DFT results

When a freestanding sheet of GeSb2STe3 (uniaxially strained in-plane by -1.5%, normal to a shortest lattice vector) is calculated with HSE03, the calculated band gap is 0.5 eV.
We ran SevenNet-l3i5+D3(BJ) (machine-learned potential) on WZ AlAs (-1% isotropic strain within the (10-10) plane) (remark: without LO-TO splitting) and found that its highest-frequency Γ mode without LO–TO splitting is 369 cm-1. Measurements on unstrained AlAs (zinc blende, F-43m) find a highest zone-centre phonon of 363 cm⁻¹ (Raman).
When Sc5AlN6 (C2/m, #12) (+2% isotropic strain within the (001) plane) is calculated with SevenNet-l3i5 (machine-learned potential), the volume is 11 Å³ per atom.
When VOCl (Pmmn, #59) (-2.4% isotropic strain within the (001) plane) is calculated with vdW-DF2, the net magnetic moment μ is 0.7 μB per atom.
We ran DFT-r2SCAN on Ca5Cr5O14 (P-3m1, #164) and found that its net magnetic moment μ is 0.0 μB per atom.
When Mg3InGaO6 (R3m, #160) ([0001] axis strained uniaxially by -1.5%) is calculated with DFT-PBEsol, the volume is 12 Å³ per atom.
We ran DFT-PBEsol on Zr2SiGeO8 (Pmmm, #47) (biaxially strained by -1.5% in the (010) plane, cell otherwise fixed) and found that its average nearest-neighbor distance is 1.903 angstrom, its minimum distance from Zr to its nearest neighbors is 1.972 angstrom and its largest Zr–ligand distance in the first coordination shell is 2.079 angstrom.
We ran PET-OMat-S+D3(BJ) (machine-learned potential) on hexagonal La2O3 (P-3m1) (+2% uniaxial strain along [0001]) and found that its volume is 16 Å³ per atom. As measured, unstrained La2O3 (Ia-3) has a volume of 18.62 Å³/atom (diffraction).
When HfSiO4 (Cmmm, #65) (same cell size and shape as TiSiO4) is calculated with DFT-PBE, the average nearest-neighbor distance is 1.801 angstrom and the average Hf-site bond length (6 nearest neighbors) is 2.007 angstrom.
We ran DFT-PBEsol on CsCl-type CoSi (Pm-3m) and found that its E_form is -0.5 eV/atom. Experimentally, CoSi (FeSi type, P213) has a formation enthalpy of -24 kcal/mol.
We ran PBE+D3(BJ) on LaOBiTe2 (P4/nmm, #129) and found that its C13 is 33.67 GPa, its C33 is 70.24 GPa, its C44 is 7.69 GPa and its Poisson's ratio νH in the Hill approximation is 0.336.
When Na2PtC2 (P-3m1) is calculated with optB88-vdW (remark: doubtful), the direction-averaged hole mass mh (harmonic mean) is 0.551 m₀.
When alpha-Mg3Bi2 (P-3m1) is calculated with LAK (remark: doubtful), the C44 is 9.34 GPa, the Poisson's ratio νH in the Hill approximation is 0.331, the longitudinal wave velocity of the polycrystalline aggregate is 3.049 km/s, the transverse elastic wave velocity in the polycrystal is 1.531 km/s and the θD^el is 165.8 K. Experiment gives Mg3Bi2 (P-3m1) a longitudinal speed of sound of 3.12 km/s (polycrystal, resonant ultrasound spectroscopy), a transverse speed of sound of 1.522 km/s (polycrystal, resonant ultrasound spectroscopy) and a Debye temperature of 175 K (single crystal, calorimetric, T^3 term of low-temperature heat capacity).
We ran PET-MAD-S 1.6 (machine-learned potential) on InGaAl2Sb4 (Pm, #6) and found that its VRH shear modulus G is 25.69 GPa and its VRH Young's modulus is 65.38 GPa.
We ran DFT-PBEsol on NbWO5 (I4mm) (on the lattice of ZrWO5) and found that its DOS near EF (about ±0.2 eV) is 0.298 states/eV per atom.
When Cd4HgSe5 (I-4, #82) is calculated with DFT-PBE (remark: without LO-TO splitting), the highest-frequency Γ mode without LO–TO splitting is 185 cm-1.